First-principles data

* AlGa3InP5(11-20) surface in R3m, slab thickness = 5.9 Å: r2SCAN ionization energy 5.68 eV
* ZnGaAlO4 in Imma, Li substituting for Zn, 1 in 4: LDA (remark: doubtful: it includes the strain energy of another functional's geometry) substitution energy E_sub 1.20 eV
* Hf2TiNb3N6 in P3m1, O substituting for N (site 3 of 6), 16.7% O: PBE+SOC density of states N(E) averaged over approximately E_F ± 0.4 eV 0.376 states/eV per atom
* face-centered cubic Cu, Pt on a lattice site (Pt_Cu), 1 out of 27: PBE lattice parameter a 3.649 Å, mean distance between the dopant and its 12 nearest neighbours 2.611 Å, change in cell volume per atom 1.441 %
* BiMn(10-10) surface in P63/mmc, slab thickness = 7.5 Å: WC total magnetic moment per atom 1.83 μ_B/atom
* Sn2InCuO6 in R3: SCAN density of states N(E) averaged over approximately E_F ± 0.4 eV 0.125 states/eV per atom
* D022 TiAl3 in I4/mmm, Hf substituting for Ti, 1 in 9: RPBE (remark: doubtful: it includes the strain energy of another functional's geometry) substitution energy E_sub 0.14 eV
* Sn4Pt(001) surface in Ccce, slab thickness = 12.8 Å: r2SCAN surface energy per unit area 0.65 J/m2
* Zn3Cd2MgO6 in Cm: PET-OMat-S (machine-learned potential) volume per atom 13.8 Å^3/atom
* Sn3Y(111) surface in Pm-3m, slab thickness = 13.3 Å: LDA surface energy per unit area 0.59 J/m2
* GaInO3 in R-3, neutral In on the Ga site (In_Ga), 40 atoms per supercell: PBE average outward movement of the atoms coordinating the defect site 0.115 Å, largest displacement magnitude among host-lattice atoms 0.150 Å
* Al4SbAs3 in P-43m: PBE bulk modulus B_0 62 GPa
* SnGeS4 in I41/a, Al substituting for Ge, 1 in 10: r2SCAN (remark: doubtful: it includes the strain energy of another functional's geometry) substitution energy E_sub -1.19 eV
* Al3Ga3As5Sb in P3m1, neutral As on the Sb site (As_Sb), 48-atom simulation cell, with respect to the elemental phases: r2SCAN E_f -0.69 eV
* InScN2 in C2/m: MACE-MPA-0 (machine-learned potential) softest optical mode frequency at q = 0 (negative if unstable) 108.9 1/cm
* SnSi4GeC4 in Cm: r2SCAN (remark: doubtful: it includes the strain energy of another functional's geometry) ΔH_f 0.15 eV per atom
* Zn2MgCdSe2Te2 in Cmm2: PET-OMAD-S+D3(BJ) (machine-learned potential) ΔH_f -0.53 eV per atom
* CuCoNb in Imma: LDA (remark: doubtful: it includes the strain energy of another functional's geometry) ΔH_f -0.03 eV per atom
* Al2BAs3(11-20) surface in P3m1, slab thickness = 7.6 Å: HSE06@PBE ionization energy 5.55 eV
* FeMo2(001) surface in Fmmm, slab thickness = 19.3 Å: PET-OMat-S (machine-learned potential) surface energy per unit area 2.88 J/m2
* Sb2Se2Te in R3m, substitutional P on the Te site (P_Te), 1 out of 7: PET-MAD-S 1.6 (machine-learned potential) (remark: doubtful: it includes the strain energy of another functional's geometry) substitution energy E_sub 0.62 eV
* NbZrN2 in P-6m2, (11-20) surface, 9.1 Å film: PBEsol electron work function 3.84 eV
* AlFeCo2 in P4/mmm: PBE density of states N(E) averaged over approximately E_F ± 0.4 eV 0.440 states/eV per atom, near-E_F spin polarization -7.39 %, maximum site-projected spin moment 2.805 μB [expt.: CoFe0.5Al0.5 (Pm-3m): ordered moment = 2.68 μB (film, 10 nm, for Fe, 300 K, XMCD sum rules)]
* Ag2CuSn in Pmn21: r2SCAN density of states N(E) averaged over approximately E_F ± 0.2 eV 0.262 states/eV per atom
* AlScN2(100) surface in C2/m, slab thickness = 13.1 Å: PBE mean nearest-neighbour (NN) spacing 2.090 Å, film thickness (nucleus to nucleus) 11.01 Å, shortest interatomic distance d_min 2.015 Å
* TiSTe, substitutional As on the Te site (As_Te) in a sheet, 1 out of 12: r2SCAN+SOC (remark: doubtful: it includes the strain energy of another functional's geometry) substitution energy E_sub 0.70 eV
* Ir, (111)-cut slab, t ≈ 11 Å, outermost Ir atoms replaced with Pd: PBEsol electron work function 5.15 eV
* AlGa2As3 in Imm2, biaxially strained by +0.75% in the (001) plane: LDA calculated largest energy gap near the Fermi level 0.689 eV, calculated energy of the lowest unoccupied state relative to the highest occupied state 0.689 eV
* 6R-CaSi2 in R-3m, (11-20) surface, 7.7 Å film: r2SCAN (remark: doubtful: it includes the strain energy of another functional's geometry) surface energy per unit area 0.99 J/m2
* Hf2S3Se in Cm: PBEsol+D3(BJ) calculated band gap 0.30 eV
* CdTeMoO6 in P-421m, sheet, 1 layer: rev-vdW-DF2 CBM depth below vacuum 5.03 eV
* ZnHgSSe in R3m: MACE-MPA-0 (machine-learned potential) (remark: without LO-TO splitting) highest Γ-point phonon frequency 272 1/cm